Crystal	Symmetry	System	Functional	Formation energy [eV per atom]	measured
B19 TiPd	-	-	r²SCAN	-0.55	-
TiMnPt2	I4/mmm	-	r²SCAN	-0.88	-
SnSb2Te4	R-3m	no spin	r²SCAN+rVV10	-0.18	SnSb2Te4 (R-3m): formation enthalpy -143.6 kJ/mol (298 K, EMF measurements)
LiSrHf7O16	P1	-	PBE0	-3.37	-
WCr11Si24	F222	-	r²SCANh	-0.14	-
Li2Nb4O11	Cc	no spin	r²SCANh	-2.81	-
Ti4O	P312	-	r²SCAN	-1.22	-
Cu12As4S13	I-43m	-	r²SCAN+rVV10	-0.29	formation enthalpy -674 kJ/mol (at 298 K, by electromotive force measurements)
Ga(IO3)3	P63	-	HSE	-0.49	-
W4Re	Fmmm	-	r²SCAN	0.04	-
Hf4AlC3	P63/mmc	-	r²SCAN	-0.96	-
Sr3Al2O6	R-3c	-	r²SCAN+rVV10	-3.24	Sr3Al2O6 (Pa-3): formation enthalpy -844.79 kcal/mol (298 K)
Lu4Hf3O12	P-1	-	r²SCAN	-3.85	-
LaMg6Ga2	P4/mmm	-	r²SCAN	-0.29	-
CaBi6O4(PO4)4	P-1	-	r²SCAN+rVV10	-2.16	-
orthorhombic CuSe	-	-	GGA-PBEsol	-0.11	formation enthalpy -36.8 kJ/mol (β, 298 K)